Al3In4Sb7 (Imm2, No. 44), Cd replacing In (site 2 of 2), 1 out of 8 by HSE06 (remark: doubtful) => theoretical widest gap near the Fermi level 0.810 eV
Ge2Si (C2, No. 5) by EV93 => theoretical widest gap near the Fermi level 0.934 eV, theoretical gap between filled and empty levels 0.934 eV
CsVF3 (Pm-3m), neutral F vacancy, 40-atom cell by HSE06 => theoretical widest gap near the Fermi level 1.750 eV, theoretical gap between filled and empty levels 1.750 eV, net spin moment of the cell 1 μB, largest spin moment on one atom 2.610 μB
TiSn4S5Se5 (P3m1), Br substituting for Se (site 3 of 5), 1 in 15 by HSE06+D3(BJ) => theoretical widest gap near the Fermi level 0.612 eV, theoretical gap between filled and empty levels 0.000 eV
Mg4O8SiSn (C2/m, No. 12), neutral antisite Si on the Mg sublattice (4-fold site), 28-atom supercell by DD-RSH-CAM (remark: doubtful) => theoretical widest gap near the Fermi level 3.260 eV
As2GeTe4 (R-3m, No. 166) by HSE06 => theoretical widest gap near the Fermi level 0.540 eV, theoretical gap between filled and empty levels 0.540 eV
Pb2Se3Sn2Te (Pmmm, No. 47) by CAM-B3LYP (remark: doubtful) => theoretical widest gap near the Fermi level 1.630 eV, theoretical gap between filled and empty levels 1.630 eV
BeO4Zn3 (Pmn21, No. 31), Ag replacing Zn (site 1 of 2), 1 out of 12 by DD-RSH-CAM (remark: doubtful) => theoretical widest gap near the Fermi level 2.666 eV
F6FeTl (R-3, No. 148), neutral interstitial F, 32-atom supercell by PBEsol (remark: doubtful) => theoretical widest gap near the Fermi level 0.505 eV
ordered InP0.5As0.5 (P3m1, No. 156), Sb replacing P (site 3 of 4), 1 out of 12 by HSE06 => theoretical widest gap near the Fermi level 0.740 eV, theoretical gap between filled and empty levels 0.740 eV
B2BaBe2F2O6Zn (P-3, No. 147), neutral F vacancy, 42-atom supercell by HSE06 => theoretical widest gap near the Fermi level 4.504 eV, theoretical gap between filled and empty levels 1.735 eV, net spin moment of the cell 1 μB, largest spin moment on one atom 0.046 μB
Ga4PAs3 (Pm) by PBEsol => theoretical widest gap near the Fermi level 0.707 eV, theoretical gap between filled and empty levels 0.707 eV [lab value: Ga4PAs3 (alloy, F-43m): band gap = 1.72 eV (film, photoluminescence)]
In2ZrF6 (C2/m), Br substituting for F (site 1 of 2), 1 in 18 by HISS => theoretical widest gap near the Fermi level 3.885 eV, theoretical gap between filled and empty levels 3.885 eV
tetragonal MoO4Sr, Al replacing Mo, 1 out of 4 by HSE06 => theoretical widest gap near the Fermi level 2.146 eV, theoretical gap between filled and empty levels 1.011 eV, net spin moment of the cell 3 μB, largest spin moment on one atom 0.597 μB
Br3LiSn (R3c, No. 161), Al replacing Sn, 1 out of 8 by r2SCAN => theoretical widest gap near the Fermi level 1.731 eV, theoretical gap between filled and empty levels 1.731 eV
FeLiO6Sn2 (C2/c, No. 15), Ru replacing Fe, 1 out of 4 by DSH (remark: not the ground state; doubtful) => theoretical widest gap near the Fermi level 2.723 eV
ordered InP0.75Sb0.25 (Pmm2, No. 25), Si replacing In (next to 2 P and 2 Sb), 1 out of 16 by r2SCAN+rVV10 => theoretical widest gap near the Fermi level 0.332 eV, theoretical gap between filled and empty levels 0.000 eV
ordered LiCl0.5Br0.5 (I-42d, No. 122), I replacing Cl, 1 out of 8 by GW (G0W0 from r2SCAN) => theoretical widest gap near the Fermi level 7.199 eV, theoretical gap between filled and empty levels 7.199 eV
CdC4N2H4Cl2 (C2/m), Br substituting for Cl, 1 in 4 by r2SCAN+D4 => theoretical widest gap near the Fermi level 2.729 eV, theoretical gap between filled and empty levels 2.729 eV
BiKMg (P4/nmm, No. 129), neutral Ar in an interstitial position, 24-atom supercell by PBEsol => theoretical widest gap near the Fermi level 0.503 eV, theoretical gap between filled and empty levels 0.503 eV [lab value: undoped BiKMg (P4/nmm): band gap = 0.02 eV (single crystal, 5.2 K, scanning tunnelling spectroscopy)]
GaAl5P5As (P3m1) by DSH => theoretical widest gap near the Fermi level 2.153 eV, theoretical gap between filled and empty levels 2.153 eV
CaIrO3-type GeMgO3, Mo replacing Mg, 1 out of 6 by HSE06 (remark: doubtful: the moment doesn't fit the electron count, so bands are partly filled on this k-mesh) => theoretical widest gap near the Fermi level 2.807 eV, theoretical gap between filled and empty levels 0.000 eV, net spin moment of the cell 2.25 μB, largest spin moment on one atom 1.921 μB [lab value: undoped GeMgO3 (Pbca): optical gap = 5.68 eV (polycrystal, 295 K, diffuse reflectance)]
Ba3O5Si (I4/mcm, No. 140), Na replacing Ba (10-fold site), 1 out of 12 by HSE06 (remark: doubtful: the run may have ended in a false, metastable or unconverged electronic or spin state) => theoretical widest gap near the Fermi level 4.740 eV, theoretical gap between filled and empty levels 0.000 eV, largest spin moment on one atom 0.272 μB
ordered In0.1Al0.9Sb (P1, No. 1), Ti replacing Al (site 9 of 9), 1 out of 18 by SCAN+rVV10 => theoretical widest gap near the Fermi level 0.357 eV, theoretical gap between filled and empty levels 0.357 eV